DFT results

At the LAK level, Ba2TiVO6 (P4/mmm) shows a DOS within ~0.2 eV of E$_F$ of 0.199 states/eV per atom, a degree of spin polarisation around E$_F$ of 100 % and a highest spin magnetic moment among all atomic sites of 1.038 μB.

At the r2SCAN meta-GGA level, B2 ZnTi (Pm-3m) shows a modulus of rigidity (Hill average) of 55.12 GPa, an E$_{VRH}$ of 144.3 GPa, an elastic stiffness c11 of 151.6 GPa, an elastic stiffness c12 of 113.4 GPa, an elastic stiffness c44 of 108.1 GPa and a ν$_{VRH}$ of 0.309.

According to DFT (PBE), hexagonal close-packed Li has a mean atomic volume of 20.1 Å³/atom. When Li (P63/mmc) is measured, the volume is 21.34 Å³/atom (78 K, diffraction).

According to DFT (PBEsol), Mn$_2$SeTe (No. 187) (-2.4% [0001] uniaxial strain) has a mean atomic volume of 19.3 Å³/atom.